DFT results

compound  space group  method  remark  result  experiment
ordered Na₀.₅Li₀.₅YTe₂  No. 8  SevenNet-l3i5 (machine-learned potential)  -  arithmetic mean of the Voigt and Reuss shear moduli 13.94 GPa; E_VRH 34.90 GPa; ν (Hill average) 0.252; longitudinal wave velocity of the polycrystalline aggregate 2.942 km s⁻¹; isotropic aggregate VS 1.694 km s⁻¹; Debye temperature from elastic constants 178.9 K  -
rock-salt InAs  -  PET-MAD-S 1.6 (machine-learned potential)  -  arithmetic mean of the Voigt and Reuss shear moduli 30.33 GPa; E_VRH 78.17 GPa; E − EWZ 232.9 meV/atom  InAs (F-43m): shear modulus = 28 GPa, Young's modulus = 74 GPa
ordered Mg₀.₅Zn₀.₅Te  No. 160  PBEsol  -  arithmetic mean of the Voigt and Reuss shear moduli 16.13 GPa; E_VRH 42.91 GPa; elastic tensor component C11 67.02 GPa; elastic tensor component C12 30.04 GPa; elastic tensor component C13 27.39 GPa  -
ordered SnGe₁.₅Si₀.₅N₄  No. 5  MACE-MPA-0+D3(BJ) (machine-learned potential)  -  arithmetic mean of the Voigt and Reuss shear moduli 71.49 GPa; E_VRH 189.0 GPa; ν (Hill average) 0.322; Vickers hardness (empirical model) 10.79 GPa; longitudinal wave velocity of the polycrystalline aggregate 6.899 km s⁻¹; isotropic aggregate VS 3.536 km s⁻¹  -
AlTa₈TiC₆  No. 187  PET-OMat-S (machine-learned potential)  -  arithmetic mean of the Voigt and Reuss shear moduli 114.1 GPa; E_VRH 293.0 GPa; elastic tensor component C11 410.6 GPa; elastic tensor component C12 150.3 GPa; elastic tensor component C13 134.4 GPa; elastic tensor component C33 378.6 GPa  -
NbAgO₃  No. 227  PET-MAD-S 1.6+D3(BJ) (machine-learned potential)  -  arithmetic mean of the Voigt and Reuss shear moduli 47.91 GPa; E_VRH 126.4 GPa; elastic tensor component C11 169.5 GPa; elastic tensor component C12 90.40 GPa; elastic tensor component C44 54.44 GPa; ν (Hill average) 0.320  -
Cd₅MgS₃Se₃  No. 156  PET-OMAD-S (machine-learned potential)  -  arithmetic mean of the Voigt and Reuss shear moduli 15.09 GPa; E_VRH 41.45 GPa; elastic tensor component C11 75.37 GPa; elastic tensor component C12 47.48 GPa; elastic tensor component C13 39.67 GPa; elastic tensor component C33 85.22 GPa  -
Fe2PtPd  Pmmm  EAM (force field)  -  arithmetic mean of the Voigt and Reuss shear moduli 57.67 GPa; E_VRH 156.9 GPa  -
CuPt-ordered Al₀.₅Ga₀.₅As  -  PBE  -  arithmetic mean of the Voigt and Reuss shear moduli 40.25 GPa; E_VRH 99.91 GPa; ν (Hill average) 0.241; Vickers hardness (empirical model) 6.078 GPa; longitudinal wave velocity of the polycrystalline aggregate 5.221 km s⁻¹  -
PbSiGe₂  No. 115  PET-OMat-S (machine-learned potential)  -  arithmetic mean of the Voigt and Reuss shear moduli 24.74 GPa; E_VRH 63.42 GPa; elastic tensor component C11 83.65 GPa; elastic tensor component C12 28.89 GPa; elastic tensor component C13 35.56 GPa; elastic tensor component C33 69.24 GPa  -
Al₂Ga₃ScN₆  No. 8  PET-OMAD-S (machine-learned potential)  -  arithmetic mean of the Voigt and Reuss shear moduli 83.98 GPa; E_VRH 217.4 GPa  -
ordered In₀.₅Ga₀.₅Sb  No. 156  LDA  doubtful  arithmetic mean of the Voigt and Reuss shear moduli 24.18 GPa; E_VRH 62.43 GPa; elastic tensor component C11 82.45 GPa; elastic tensor component C12 37.81 GPa; elastic tensor component C13 26.09 GPa; elastic tensor component C33 104.0 GPa  -
HfO₂  No. 137  PET-OMat-S+D3(BJ) (machine-learned potential)  -  arithmetic mean of the Voigt and Reuss shear moduli 71.81 GPa; E_VRH 190.9 GPa; elastic tensor component C11 380.9 GPa; elastic tensor component C12 228.7 GPa; elastic tensor component C13 57.57 GPa; elastic tensor component C33 297.5 GPa  HfO2 (P21/c): shear modulus = 109.2 GPa (powder, sonic resonance at room temperature); HfO2 (phase not stated): Young's modulus = 220 GPa
ordered InGa₀.₅Al₀.₅O₃  No. 146  MACE-MPA-0 (machine-learned potential)  -  arithmetic mean of the Voigt and Reuss shear moduli 79.49 GPa; E_VRH 207.8 GPa; elastic tensor component C11 314.4 GPa; elastic tensor component C12 152.3 GPa; elastic tensor component C13 109.7 GPa; elastic tensor component C33 262.8 GPa  -
wurtzite InP  P63mc  LDA  -  arithmetic mean of the Voigt and Reuss shear moduli 33.42 GPa; E_VRH 86.62 GPa; elastic tensor component C11 118.9 GPa; elastic tensor component C12 51.88 GPa; elastic tensor component C13 39.19 GPa  InP (F-43m): shear modulus = 34 GPa; InP (zincblende, F-43m): Young's modulus = 92 GPa (single crystal, 300 K, any direction within (111) plane, derived from measured elastic constants, ultrasound velocity)
Rb₄PBr  No. 187  PBE+D3(BJ)  -  arithmetic mean of the Voigt and Reuss shear moduli 5.78 GPa; E_VRH 15.13 GPa; elastic tensor component C11 25.22 GPa; elastic tensor component C12 19.44 GPa; elastic tensor component C13 4.52 GPa; elastic tensor component C33 18.86 GPa  -